Simulation summary

Formula	Space group	Case	Theory	Bulk modulus [GPa]	measured
Ga3As2Sb	P3m1	-	PET-OMAD-S (machine-learned potential)	56	-
ilmenite-type MgGeO3	R-3	-	PET-OMat-S (machine-learned potential)	163	bulk modulus 195 GPa (ilmenite, diamond-anvil powder XRD)
B1 ZnO	-	-	PET-OMat-S (machine-learned potential)	160	bulk modulus 194 GPa (powder, 300 K, high-pressure X-ray diffraction)
Na-Zn-Al compound NaZn3Al	P6/mmm, no. 191	-	PET-MAD-S 1.6 (machine-learned potential)	57	-
In3PAs2	Imm2	-	DFT-PBEsol	59	-
rutile FeF2	P42/mnm, no. 136	-	CHGNet 0.3.0 (machine-learned potential)	67	bulk modulus 100 GPa (rutile, single crystal, 298 K, isothermal, high-pressure X-ray diffraction)
B3P2As	Imm2, no. 44	-	GFN1-xTB (tight binding)	159	-
SnSi5 (tin silicide)	I-4m2, no. 119	-	DFT (LDA)	85	-
CaSrHf2O6 (calcium strontium hafnium oxide)	P4/mmm, no. 123	-	MACE-MPA-0+D3(BJ) (machine-learned potential)	173	-
fluorite-type AuGa2	-	-	DFT-PBE	62	-
Rb2Te	Fm-3m	on the lattice of K2Te	PET-OMat-S (machine-learned potential)	20	-
Pt-Pd-Ni compound PtPd2Ni	Pmm2, no. 25	-	EAM (force field)	221	-